First-principles data

DFT (PBE) gives MoHfSb₄ in No. 8 an energy of formation of -0.20 eV/atom. Experimentally, HgCl (I4/mmm) has a formation enthalpy of -265.2 kJ/mol for Hg2Cl2, or -0.6872 eV/atom (compiled standard thermodynamic table). r2SCAN+D3 predicts that HgCl in I4/mmm has an energy of formation of -0.74 eV/atom. DFT (r2SCAN) gives Y2TcO5 in C2/m an energy of formation of -3.11 eV/atom. DFT (r2SCAN) predicts that Ir₃Ca₂NaO₉ in No. 63 has an energy of formation of -1.68 eV/atom. DFT (PBE) predicts that CuSe₂S₇ in No. 5 (non-spin-polarized) has an energy of formation of 0.03 eV/atom. DFT (PBE) gives Be₃FeMn₂ in No. 166 an energy of formation of -0.14 eV/atom. DFT (r2SCAN) gives BiPb₃Cs₃ in No. 11 an energy of formation of -0.42 eV/atom. DFT (PBE) predicts that RhPdLiF₆ in No. 163 has an energy of formation of -1.73 eV/atom. r2SCAN+rVV10 gives HgRb₃F₅ in No. 193 an energy of formation of -2.48 eV/atom. r2SCAN+rVV10 predicts that BeMnLi₂P₂ in No. 129 has an energy of formation of -0.67 eV/atom. DFT (PBE) gives Ni₃Ti₂Mg₇Sc₂ in No. 123 an energy of formation of -0.18 eV/atom. DFT (r2SCAN) gives RhFeSb in No. 216 an energy of formation of -0.23 eV/atom. DFT (r2SCAN) predicts that ZrRb₂F₆ in No. 164 has an energy of formation of -3.69 eV/atom. r2SCAN+D4 gives CN₂S₂Cl₂ in No. 12 an energy of formation of 0.09 eV/atom. r2SCAN+rVV10 predicts that Gd2O2IBr in P4mm has an energy of formation of -3.10 eV/atom. r2SCAN+U+rVV10 predicts that MnMgF₄ in No. 30 has an energy of formation of -3.39 eV/atom. In experiments on VO2 (P21/c), the formation enthalpy is -342 kcal/mol for V2O4 (298 K). DFT (r2SCAN) gives VO₂ in No. 14 an energy of formation of -2.62 eV/atom. r2SCAN+rVV10 gives LaSBr in No. 14 an energy of formation of -2.44 eV/atom. DFT (PBE) gives AlOs₅W₂B₂ in No. 127 an energy of formation of -0.22 eV/atom. r2SCANh gives Al₂BeS₄ in No. 62 an energy of formation of -1.19 eV/atom. HSEsol predicts that HfFr₂Cl₆ in No. 164 has an energy of formation of -2.17 eV/atom. DFT (PBE) gives Tl₂PdSr in No. 63 an energy of formation of -0.43 eV/atom. r2SCAN+rVV10 gives Pb₃C₂O₆F₂ in No. 12 an energy of formation of -1.75 eV/atom. hybrid DFT (HSE06) gives ZrBeLu₂O₆ in No. 36 an energy of formation of -3.44 eV/atom. r2SCAN+D4 predicts that dimorphite (As₄S₃) in No. 62 has an energy of formation of -0.13 eV/atom. hybrid DFT (HSE06) gives ThPbO₄ in No. 88 an energy of formation of -2.34 eV/atom. r2SCAN+rVV10 gives TcCr₂Li₄O₇ in No. 8 an energy of formation of -2.26 eV/atom. r2SCAN+rVV10 gives NiPtZn2 in Pnma an energy of formation of -0.41 eV/atom. DFT (r2SCAN) gives Ta₂CN in No. 194 an energy of formation of -0.91 eV/atom. r2SCAN+U+rVV10 gives FeCuRb₂Cl₆ in No. 139 an energy of formation of -1.52 eV/atom. DFT (PBE) gives BiPtSr₂ in No. 63 an energy of formation of -0.72 eV/atom. DFT (r2SCAN) gives FeCoGaGe in F-43m an energy of formation of 0.05 eV/atom.